Q: What does rigid-ion Morse (force field) give for GeO₂ (space group I4₁/amd)?
A: The volume per atom is 20.8 Å3/atom.
As measured, GeO2 (P42/mnm) has a volume of 9.20 Å³/atom (diffraction).

Task: estimate the GGA-PBE result for the (001) surface of W2MoSi6 (space group C222) (13.2 Å film) (remark: doubtful: it includes the strain energy of another functional's geometry).
Answer: surface energy σ 2.03 J/m²

Task: estimate the r²SCAN result for a (100) slab of MnO₂ (thickness: approx. 9 Å) (remark: not the ground state).
Answer: max. atomic spin moment ms 2.463 μ_B

Task: estimate the GGA-PBE result for the (110) surface of Hf2RuNi (space group P4/mmm) (4.5 Å film).
Answer: mean nearest-neighbour distance 2.567 Å, film thickness (nucleus to nucleus) 2.262 Å and minimum distance between any two atoms 2.548 Å

Q: What does PBE+D3(BJ) give for a 2D slab of ordered In₀.₅Ga₀.₅Se (space group P3̄m1) (1-layer slab) (remark: doubtful)?
A: The CBM depth below vacuum is 4.45 eV.

Q: What does r²SCAN give for a (111) slab of Be₃Mn (space group Pm3̄m) (t_film = 9.3 Å) (remark: doubtful)?
A: The work function is 4.93 eV.

Task: estimate the GGA-PBE result for a (100) slab of O₂Zr (thickness ~9 Å, Ti replacing the outermost Zr atoms).
Answer: CBM depth below vacuum 4.35 eV

Task: estimate the r²SCAN result for AgAu₄CuSn₆ (space group P3m1).
Answer: heat of formation -0.08 eV atom⁻¹

Q: What does GGA-PBEsol give for FeSO4F (space group C2/c) (remark: not the ground state)?
A: The magnetic moment per atom is 0.71 μB per atom.

Task: estimate the LDA result for Cd₄O₃S (space group Pm3̄m) (remark: doubtful: it includes the strain energy of another functional's geometry).
Answer: E_mix (ref. CdO and CdS, both Fm3̄m) 150.0 meV/atom

Task: estimate the MACE-MPA-0 (machine-learned potential) result for a neutral vacant O site (Vac_{O}) in ClNa₃O (space group Pm3̄m) (35-atom supercell, referenced to the pure elements).
Answer: defect formation enthalpy ΔHf 5.32 eV

Task: estimate the LDA (VWN) result for ordered Mg₀.₇₅Zn₀.₂₅S (space group Cmmm).
Answer: theoretical E_gap 1.06 eV

Q: What does GGA-PBEsol give for BiLiPd₂ (space group P4/mmm)?
A: The lowest Γ-point phonon frequency excluding acoustic modes (imaginary reported as negative) is 89.46 cm^-1.

Task: estimate the LDA result for B1 CdO (remark: doubtful).
Answer: electronic DOS in a window of about ±0.2 eV centered on the Fermi energy 0.045 states/eV per atom

Task: estimate the PET-MAD-S 1.6 (machine-learned potential) result for N₆Sc₅Y (space group P2/m).
Answer: incompressibility 183 GPa

Q: What does GGA-PBE give for GdN (space group Fm-3m)?
A: The unit cell dimension a is 4.985 Å, the crystal density is 9.183 g/cm³, the mean nearest-neighbour distance is 2.492 Å and the minimum distance between any two atoms is 2.492 Å.
In experiments on it, a = 4.98 Å and the density is 9.1 g/cm³ (NaCl type).